Computed values

Mg2Zn3S2Se3 (Imm2), +2% biaxial strain in the (010) plane / DFT-PBEsol / hole effective mass (harmonic mean over directions) 0.396 m₀ / strain energy 6.132 meV atom⁻¹ / avg. in-plane stress (+ = tension) 2.172 GPa
AgBr7Cs2 (I4/mmm), on the lattice of Rb2AgBr7 / DFT-HSE06 / computed E_gap 1.31 eV
CuO2 (R-3m) / r²SCAN+D3(BJ) / volume per atom 9.7 Å^3/atom; vs measured: CuO2 (Fmmm): volume 18.93 Å³/atom (diffraction)
Nb2Re7 (P-3m1) / TM / DOS near EF (about ±0.2 eV) 0.816 states/eV per atom